DFT (PBEsol) predicts that V_{C}⁰ (site 2 of 3) in Hf4TiC5 (R-3m) (40-atom supercell, elemental reference states) has a formation enthalpy of 1.43 eV.
DFT (PBE) gives F_{O} (next to 1 Sn) in Pb2TiSnO6 (I4mm) (with 16.7% fluorine) a total magnetization of the cell of 1 Bohr magnetons and a largest atomic spin magnetic moment of 0.130 Bohr magnetons.
DFT (PBEsol) gives wurtzite gallium arsenide (P63mc) a lattice parameter a of 4.010 Å, a unit-cell parameter c of 6.610 Å, a density ρ of 5.218 g/cm³, a mean nearest-neighbor separation of 2.461 Å and an average distance d_avg from Ga to the 4 nearest atoms of 2.463 Å. In the lab, GaAs (P63mc) shows a = 3.989, c = 6.564 Å (powder). In the lab, GaAs (F-43m) shows a density of 5.32 g/cm³ (semi-insulating).
DFT (r2SCAN) gives In5Al2GaTe8 (C2) an average volume per atom of 32.2 Å³/atom.
DFT (PBEsol) predicts that the (100) surface of LaCuCoGe2 (I-4m2) (6.2 Å film) has a mean nearest-neighbor separation of 2.451 Å, a separation of the film's two opposite outermost atomic planes of 4.552 Å and a shortest nearest-neighbor distance of 2.274 Å.
WC predicts that the (10-10) surface of cinnabar-type mercury telluride (film thickness 17.8 Å) has an ionisation energy of 4.82 eV. Experimentally, HgTe (F-43m) has an ionisation energy of 5.5 eV (photoelectric threshold).
DFT (PBE) predicts that Ga3AlP2As2 (Cm) has an average volume per atom of 22.2 Å³/atom.
DFT (r2SCAN) gives the (110) surface of B2 MgLa (Pm-3m) (film thickness 14.0 Å) a calculated band-gap energy of 0.00 eV. When bulk MgLa (Pm-3m) is measured, the band gap is 0 eV (a metal, no gap).
DFT (PBEsol) gives the (100) surface of alpha-PbO2-type SnO2 (Pbcn) (7.2 Å film) an E_surf of 1.76 J/m^2.
r2SCAN+D3(BJ) gives an ultrathin sheet of 2H-WSSe (2 layers thick) (remark: doubtful) an ionisation energy of 4.51 eV.
rev-vdW-DF2 predicts that an ultrathin sheet of α-tin monosulfide (5 layers thick) has an electron affinity of 3.71 eV. Experiment gives SnS (Pnma) an electron affinity of 3.65 eV (single crystal, 300 K, XPS and IPES).
PBE+D3(BJ) gives an ultrathin sheet of δ-gallium selenide (3 layers thick) a cleavage energy of 0.30 J/m^2.
HSEsol gives the (110) surface of NaCl-type tin selenide (film thickness 6.3 Å) a calculated band-gap energy of 0.00 eV. When bulk SnSe (orthorhombic layered, Pnma) is measured, the band gap is 0.98 eV (80 K, optical absorption).
EAM (force field) predicts that the (110) surface of palladium (film thickness 7.0 Å) has an E_surf of 1.48 J/m^2. When Pd (fcc, Fm-3m) is measured, the mean surface energy is 2.1 J/m².
revPBE gives SiC3 (P-4m2) a shear modulus (VRH average) of 257.7 GPa, an E_Hill of 586.5 GPa, an isotropic Poisson ratio (VRH) of 0.138, an isotropic aggregate VP of 13.70 km s⁻¹, a S-wave velocity of the polycrystalline material of 8.877 km s⁻¹ and a θD^el of 1441 K.
DFT (r2SCAN) predicts that CdZn2Te3 (P63mc) has a lattice parameter a of 4.407 Å and a unit-cell parameter c of 21.93 Å.